Computed values

Calculations on CdI2-type magnesium dibromide with PBE+D3(BJ)+SOC yield a calculated smallest direct gap of 4.223 eV. In experiments on it, the band gap is 8.2 eV.
With HSE06, we obtain for trigonal Hg5Zn3S7Se (space group P3m1, trigonal) (biaxially strained by -1.5% in the (11-20) plane) (remark: doubtful: the step to a band edge, which was taken from another method's bands, may not hold here) a calculated smallest direct gap of 0.420 eV.
With LDA, we obtain for trigonal ZrSSe (space group P3m1, trigonal) (same cell size and shape as SnSSe) a calculated smallest direct gap of 1.002 eV.
With HSE06@PBE, we obtain for orthorhombic indium gallium aluminum antimonide InGaAl2Sb4 (space group Pmm2, orthorhombic) a calculated smallest direct gap of 1.243 eV.
Calculations on rhombohedral gallium aluminum phosphide Ga2Al3P5 (space group R3m, rhombohedral) with r2SCAN yield a calculated smallest direct gap of 2.410 eV.
Calculations on zincblende SiGe with PBE0@PBE yield a calculated smallest direct gap of 3.173 eV.
With LDA, we obtain for SrCaZrTiO6 (space group P-42c) (-1% uniaxial strain along [001]) a calculated smallest direct gap of 2.854 eV.
Calculations on Mg4ZrTiO8 (space group C2/m) (+3% uniaxial strain along [001]) with WC yield a calculated smallest direct gap of 3.006 eV.
Calculations on ferroelectric sodium nitrite (ε_biax = -3.6% in the (100) plane, all other strains zero) with PBE0@PBE yield a calculated smallest direct gap of 5.434 eV. Measurements on unstrained NaNO2 (Imm2) find an optical gap of 3.14 eV (293.15 K, optical absorption edge).
Calculations on a 2D form of SnAsSe3 (uniaxial strain of +4.8% in the sheet plane, transverse to the shortest primitive vector) with HSE03 yield a calculated smallest direct gap of 1.227 eV.
Calculations on rhombohedral Zn2SnGeO6 (space group R3, rhombohedral) with PBE+rVV10L yield a calculated smallest direct gap of 2.189 eV.
With HSE06@PBE, we obtain for orthorhombic barium lead zirconium oxide BaPbZr2O6 (space group Amm2, orthorhombic) a calculated smallest direct gap of 5.102 eV.
With PBE, we obtain for hexagonal Ge3Sn3N8 (space group P-6, hexagonal) a calculated smallest direct gap of 0.803 eV.
With PBEsol, we obtain for monoclinic Li4Cl3Br (space group C2/m, monoclinic) (biaxially strained by -2.4% in the (010) plane) a calculated smallest direct gap of 5.775 eV.
Calculations on monoclinic hafnium titanate (space group Cm, monoclinic) (ε_biax = +3% in the (010) plane, all other strains zero) with PW91 yield a calculated smallest direct gap of 3.082 eV.
Calculations on trigonal Li-La-Bi compound Li3LaBi2 (space group P-3m1, trigonal) (biaxially strained by +2% in the (0001) plane) with r2SCAN0 yield a calculated smallest direct gap of 1.889 eV.